According to DFT-LDA, SiC [P6₃/mmc, no. 194] has an electronic DOS in a window of about ±0.2 eV centered on the Fermi energy of 0.124 states/eV per atom.

According to DFT (PBEsol), ScF₃ [P3̄m1, no. 164] (under 12 GPa pressure) has a static dielectric constant of 13.

According to PET-OMat-S (machine-learned potential), TaZr2NbO8 [P-4m2] (at 5 GPa) has an average volume per atom of 11 Å^3/atom.

At the PBE+rVV10L level, MoFeB₈ [C2/m, no. 12] shows a computed electronic band gap of 0.0 eV.

According to DFT (PBEsol), CaLa2S4 [I-42d] (-2% biaxial strain in the (001) plane) has a CBM effective mass of 0.51 m_0.

At the DFT (PBEsol) level, Ti₄Ir₇Co [C2/m, no. 12] (under 10 GPa pressure) shows an electronic DOS in a window of about ±0.4 eV centered on the Fermi energy of 1.177 states/eV per atom.

At the PET-OMat-S (machine-learned potential) level, AlBAsSb [Pmm2] shows a Debye temperature from elastic wave velocities of 360.0 K.

At the MACE-MPA-0 (machine-learned potential) level, GaIn₆P₇ [R3m, no. 160] shows an average volume per atom of 26 Å^3/atom.

At the DFT (PBEsol) level, RuAl₂ [I4/mmm, no. 139] shows an a of 3.126 Å, a unit cell dimension c of 8.432 Å, a ρ of 6.247 g/cc and an average nearest-neighbor distance of 2.587 Å. Experimentally, RuAl2 (Fddd) has a density of 6.206 g/cm³ (X-ray).

According to DFT (PBE), YPb₂TaO₆ [Amm2, no. 38] (ε_[010] = +4.5%, uniaxial) has a longest Y bond length in the first coordination shell of 2.412 Å and an average lateral strain of -0.887 %.

At the DFT (PBE) level, B32 LiCd shows an electronic DOS in a window of about ±0.2 eV centered on the Fermi energy of 0.340 states/eV per atom and an average Fermi velocity of 10.13 10⁵ m/s.

According to DFT (PBEsol), ordered Cd₀.₂Zn₀.₈O [I4̄m2, no. 119] has an average volume per atom of 13 Å^3/atom.

At the DFT (PBEsol) level, ZnCdSi₂O₆ [Cm, no. 8] (-0.75% isotropic strain within the (010) plane) shows a computed lowest direct bandgap of 1.513 eV.

At the PBE+D4 level, CuAu-ordered Al₀.₅Ga₀.₅As shows an average volume per atom of 23 Å^3/atom.

According to DFT (PBE), CoNi₃Si₈ [Cmmm, no. 65] (+3% strain along [001], no Poisson relaxation) has an average nearest-neighbor distance of 2.339 Å, a shortest center-to-vertex distance in the Si coordination polyhedron of 2.319 Å and a longest Si bond length in the first coordination shell of 2.752 Å.

At the DFT (PBE) level, TmMnP₂ [P4/nmm, no. 129] shows an average volume per atom of 16 Å^3/atom.

According to DFT-LDA, FeSe [F4̄3m, no. 216] (remark: not the ground state) has an electronic DOS in a window of about ±0.2 eV centered on the Fermi energy of 1.145 states/eV per atom, an average Fermi velocity of 3.476 10⁵ m/s, a degree of spin polarisation around EF of -1.31 % and a maximum local spin moment of 0.267 Bohr magnetons.

According to MACE-MPA-0 (machine-learned potential), ordered Sc₀.₆Al₀.₄N [C2/m, no. 12] (remark: without LO-TO splitting) has a highest phonon wavenumber at q = 0 (without LO–TO splitting) of 639 cm^-1.

At the MACE-MPA-0 (machine-learned potential) level, TiCoCuAl [P4mm, no. 99] (remark: doubtful: it relaxed to a cell whose proportions differ from the given one's by over 8%) shows a bulk elastic modulus of 144 GPa.

At the r2SCAN meta-GGA level, tetragonal InTe shows an average volume per atom of 33 Å^3/atom. In experiments on InTe (Fm-3m), the volume is 29.22 Å³/atom (diffraction).

At the DFT (PBEsol) level, CrMnB8 [C2/m] shows an average volume per atom of 7 Å^3/atom.

According to DFT (PBEsol), Pb2ZrTiO6 [Pmm2] has an average volume per atom of 14 Å^3/atom.

According to HSE06@PBE, ordered W₀.₅Mo₀.₅O₃ [Pm, no. 6] has a computed electronic band gap of 3.0 eV.

According to r2SCAN meta-GGA, YbZrWO6 [P4mm] (remark: doubtful: it includes the strain energy of another functional's geometry) has an E_form of -3.2 eV atom⁻¹.